Computed values

optB88-vdW gives ordered Ti2Ta0.5Nb0.5Ru3 [Amm2, no. 38] (remark: doubtful: it includes the strain energy of another functional's geometry) a ΔH_mix relative to Ti2TaRu3 (Cmmm) and Ti2NbRu3 (Cmmm) of -0.424 meV/atom.

r2SCAN+SOC predicts that Th3Al2 [P4/mbm] has a density of states within about 0.4 eV of the Fermi energy of 1.012 states/eV per atom.

PET-OMAD-S (machine-learned potential) predicts that the (001) surface of TiGeSi [C2/c] (8.7 Å film) has an E_surf of 1.79 J m⁻².

PBEsol gives a neutral missing Ta atom in 2H-S2Ta [P63/mmc, no. 194] (cell size N_atoms = 24) (remark: doubtful) a density of states within about 0.4 eV of the Fermi energy of 0.584 states/eV per atom.

AM05 predicts that a neutral missing Si atom (next to 3 Si and 1 Sn) in ordered Sn0.25Si0.75 [R3m, no. 160] (Si-rich case, periodic cell with 28 atoms) has a formation enthalpy of 1.62 eV.

rev-vdW-DF2 predicts that ordered W0.5Mo0.5Si2 [Cmme, no. 67] has a density of states within about 0.4 eV of the Fermi energy of 0.129 states/eV per atom.

MACE-MPA-0 (machine-learned potential) predicts that tantalum niobium silicide (TaNbSi) [P3m1, no. 156] has an E_form of -0.02 eV/atom.

PBEsol gives a (001)-oriented surface of La-Co-Al compound LaCoAl4 [Pmma, no. 51] (20.8 Å slab) a density of states within about 0.2 eV of the Fermi energy of 0.345 states/eV per atom.

PBE predicts that a (110)-oriented surface of Ni-Cu-Al compound NiCuAl2 [P4/mmm, no. 123] (6.1 Å slab) has a work function of 4.60 eV.

SevenNet-0 (machine-learned potential) predicts that ordered RuP0.5As0.5 [Pmn21, no. 31] has a compression modulus of 145 GPa.

In experiments on Al2Ti (Cmmm), the volume is 16.09 Å³/atom (diffraction). PET-MAD-S 1.6 (machine-learned potential) gives h-Al2Ti a volume of 15.7 Å³/atom.

In the lab, SSeZr (P-3m1) shows a band gap of 1.46 eV (single crystal, n-type, approximate). HSE06@PBE predicts that an isolated sheet of SSeZr [C2/m, no. 12] (2-layer-thick film) has a calculated band gap of 1.61 eV.

PBE predicts that a Sb dopant on a Ge site in ordered Ge0.5Sn0.5O2 [Cmmm, no. 65] (1 out of 4) has a calculated energy separation between the highest filled and lowest empty states of 0.000 eV.

PET-MAD-S 1.6 (machine-learned potential) predicts that Sn4Cu3Au [P-3m1] (remark: doubtful: the cell and its end members may not have kept one structure) has a ΔH_mix relative to SnCu (P63/mmc) and SnAu (P63/mmc) of -9.926 meV/atom.

SevenNet-0 (machine-learned potential) predicts that ordered In0.5GaAl0.5O3 [R3, no. 146] has a Debye temperature from elastic constants of 542.4 K.

HSE06@PBE gives ordered Mg0.75Zn0.25Se0.75S0.25 [Cm, no. 8] a calculated band gap of 3.18 eV.

HSE06@PBE gives the (100) surface of InAl2P3 [Imm2] (7.9 Å film) a conduction band minimum below the vacuum level of 3.83 eV.

PBE gives the (100) surface of TaWN2 [Imm2] (4.4 Å film) an average nearest-neighbor distance ⟨d_NN⟩ of 2.104 Å, a distance between the top and bottom atomic planes of the slab of 2.786 Å and a minimum interatomic distance of 2.064 Å.

PBEsol gives a (100)-oriented surface of titanium tungsten telluride (TiWTe8) [P422, no. 89] (6.4 Å slab) a calculated band gap of 0.00 eV.

HSE06 gives the (100) surface of GaAl4As5 [I-4] (18.0 Å film) a calculated minimum direct band gap of 1.241 eV.

PET-OMAD-S (machine-learned potential) predicts that ordered Ga0.25Al0.75P0.25As0.75 [R3m, no. 160] has an E_form of -0.42 eV/atom.

rev-vdW-DF2 gives a neutral Cu vacancy (site 2 of 3) in PtCu3Al6 [P3m1] (30-atom cell, from the pure elements) (remark: doubtful: it includes the strain energy of another functional's geometry) a formation enthalpy of 0.24 eV.

In experiments on bulk ScB12 (phase not stated), the band gap is 0 eV (a metal, no gap). r2SCAN+rVV10 gives a (001)-oriented surface of scandium boride (ScB12) [Fm-3m, no. 225] (7.4 Å slab) a calculated band gap of 0.00 eV.

PBEsol predicts that a (100)-oriented surface of chromium boride (Cr3B4) [Immm, no. 71] (4.3 Å slab) (remark: doubtful) has a density of states within about 0.2 eV of the Fermi energy of 0.806 states/eV per atom.

mBJ predicts that an Ag dopant on a Si site (site 2 of 2) in ordered Ge0.25Si0.75O2 [Cmmm, no. 65] (1 out of 6) (remark: doubtful: the moment doesn't fit the electron count, so bands are partly filled on this k-mesh) has a calculated maximum bandgap in the neighbourhood of the Fermi energy of 2.799 eV and a calculated energy separation between the highest filled and lowest empty states of 0.000 eV.

PBEsol gives a Ru dopant on a Co site (next to 12 Co) in Fe-Co compound FeCo3 [P4/mmm, no. 123] (1 out of 24) a density of states within about 0.4 eV of the Fermi energy of 1.275 states/eV per atom, a near-E_F spin polarization of -27.91 %, a total magnetic moment per cell of 54.59 μB and a largest local magnetic moment (spin contribution) of 2.477 μB.

PBE predicts that the (0001) surface of beta-MoSi2 [P6222] (6.6 Å film) (remark: doubtful: it includes the strain energy of another functional's geometry) has an E_surf of 2.04 J m⁻².

MACE-MPA-0 (machine-learned potential) gives ordered Ge0.5Sn0.25Si0.25O2 [P-1, no. 2] a shear modulus (VRH average) of 128.8 GPa, a Hill Young's modulus E_H of 321.5 GPa, a maximum zone-centre phonon frequency ω_max of the modelled cell of 800.7 cm^-1 and a ΔH_mix relative to GeSiO4 (P21/c) and GeSnO4 (P21/c) of 38.41 meV/atom.

PBE+D4 predicts that an isolated sheet of BiSbTe3 [P21/m, no. 11] (2-layer-thick film) has a calculated band gap of 0.46 eV.

PBE predicts that ordered In0.2Al0.8P0.4As0.6 [R3m, no. 160] has a calculated band gap of 0.84 eV.

PBE predicts that a (10-10)-oriented surface of Rh-Co compound RhCo [P63/mmc, no. 194] (9.2 Å slab) has a density of states within about 0.2 eV of the Fermi energy of 1.341 states/eV per atom, a near-E_F spin polarization of -25.32 % and a largest local magnetic moment (spin contribution) of 1.911 μB.

PBE gives a (001)-oriented surface of Ti-Sn compound Ti3Sn [Cmcm, no. 63] (4.7 Å slab) an E_surf of 1.52 J m⁻².